Calculated properties

According to MACE-MPA-0 (machine-learned potential), InAl3AsSb3 in Amm2 has a formation energy from the elements of -0.20 eV per atom. At the B3LYP level, LaMgPO in R-3m shows a calculated band gap of 3.32 eV. According to HISS, Sr2CuAuIn4 in Amm2 has a calculated band gap of 0.00 eV. According to PET-OMat-S (machine-learned potential), rocksalt YS has an aggregate compressional wave velocity VP of 5.210 km/s, a speed of sound (shear waves, polycrystal) of 2.410 km/s and a θD from elastic constants of 292.5 K. When it is measured, the longitudinal speed of sound is 5.794 km/s (single crystal, isotropic average of ultrasonic single-crystal elastic constants), the transverse speed of sound is 3.181 km/s (single crystal, isotropic average of ultrasonic single-crystal elastic constants) and the Debye temperature is 358 K (single crystal, calorimetric, low-temperature specific heat). At the r²SCAN+D3(BJ) level, C14H14N4O4 in P-1 (+4.5% isotropic strain within the (100) plane) shows a mean atomic volume of 9.5 Å3/atom. When unstrained C14H14N4O4 (P-1) is measured, the volume is 9.93 Å³/atom (298 K, diffraction). At the PET-OMAD-S (machine-learned potential) level, Na3Zn in Fm-3m shows a shear modulus (VRH average) of 3.22 GPa, a Young's modulus (Voigt–Reuss–Hill average) of 8.90 GPa, a C11 of 13.07 GPa, a C12 of 12.56 GPa, a C44 of 9.53 GPa and a Poisson's ratio (Voigt–Reuss–Hill average) of 0.384. According to r2SCAN, W3VMn8 in P3m1 has a spectral reflectance at 589 nm of 62.14 %, an index of refraction at 589 nm of 3.218, a 589 nm extinction coefficient of 4.026, an index of refraction at 193 nm of 1.014 and a 193 nm extinction coefficient of 2.683. At the Stillinger-Weber (force field) level, Cd5S4Se in R3m (+0.5% biaxial strain in the (0001) plane) shows a mean atomic volume of 25.6 Å3/atom. At the evGW@r²SCAN level, Rb2SBr4 in I4/mmm shows a calculated smallest valence-to-conduction band gap at the same k-point of 5.186 eV. At the HSE06 level, NbIr2Al5 in I4/mmm shows a C33 of 268.0 GPa, a C44 of 105.8 GPa, a Poisson's ratio (Voigt–Reuss–Hill average) of 0.229, an aggregate compressional wave velocity VP of 6.105 km/s, a speed of sound (shear waves, polycrystal) of 3.621 km/s and a θD from elastic constants of 485.9 K. At the PBEsol level, Sc2In2P3F3 in C2 (+3% uniaxial strain along [010], other dimensions held) shows an electron effective mass of 0.24 m0. According to r²SCAN+D3(BJ), C4H4I2ZnN2 in C2/c (remark: without LO-TO splitting) has a highest optical phonon frequency at Γ of 3217 cm⁻¹. According to HSE06+D3, SiNH6F in R3m has an electron effective mass of 0.62 m0. At the MACE-MPA-0+D3(BJ) (machine-learned potential) level, SnGeBi4Te8 in Cm shows a mean atomic volume of 32.6 Å3/atom. At the HSE06 level, Pt2NiRu3 in R3m (lattice parameters set to Pt2NiAl3 values) shows a calculated band gap of 0.00 eV. According to MACE-MPA-0 (machine-learned potential), RhPt8 in I4/mmm has a mean atomic volume of 15.5 Å3/atom. At the r2SCAN level, Nb2GaC in R-3m shows a formation energy from the elements of -0.55 eV per atom. According to rMS-RPBEl, NbZr2N in Immm has a calculated band gap of 0.00 eV. At the WC level, Ta3Cr5 in Cmmm (uniaxial strain ∥ [010]: +3%) shows a mean density of states in a window of roughly ±0.2 eV centred on EF of 0.693 states/eV per atom. At the PBEsol+DMFT level, Fe5CoNi in R3m shows a largest local d moment surviving at long times in the paramagnet of 0.969 μB, a largest unscreened (instantaneous) d-shell local moment of 2.039 μB and a m*/m_band of 2.008. According to PBEsol, Ta2P in I4/mcm has a formation energy from the elements of -0.70 eV per atom. At the HSE06 level, CaPt3B in P4mm shows a calculated band gap of 0.00 eV. According to PBEsol, In2VF6 in C2/m (spins alternating (010) planes) has a mean atomic volume of 16.4 Å3/atom. According to PBEsol, RuIrNi4Al2C in P4/mmm has a mean atomic volume of 11.5 Å3/atom. At the PBEsol level, IrPb in P63/mmc shows a θD from elastic constants of 214.4 K. At the r²SCAN+D3(BJ) level, Sn4SeS3Te4 in Cm (+2.4% shear strain between [010] and [100]) shows an average nearest-neighbor distance ⟨dNN⟩ of 2.720 angstrom, a distance from sulfur to the closest atom in its first coordination shell of 2.613 angstrom and a distance from S to its farthest first-shell neighbor of 2.664 angstrom. At the mBJ level, KYbO2 in R-3m (lattice parameters set to RbYbO2 values) shows an electron effective mass of 0.51 m0. According to DD-r²SCANH, CH3N3O2S in P-1 (uniaxial strain ∥ [001]: +3%) has a calculated band gap of 8.31 eV. At the PET-MAD-S 1.6 (machine-learned potential) level, A15 V3Ge (+3% [110] uniaxial strain, lateral dimensions fixed) shows a strain energy of 8.821 meV per atom and a σ (uniaxial, tension positive) of 6.938 GPa. At the SevenNet-l3i5 (machine-learned potential) level, ZrPd2Cu in I4/mmm shows a formation energy from the elements of -0.60 eV per atom. According to PBEsol, IrRh2Co2Pt3 in Fmmm has a magnetization M of 0.67 μB per atom. According to PBEsol+DMFT, YNiIn in P-62m has a largest local d moment surviving at long times in the paramagnet of 0.060 μB, a largest unscreened (instantaneous) d-shell local moment of 0.998 μB and a m*/m_band of 1.106.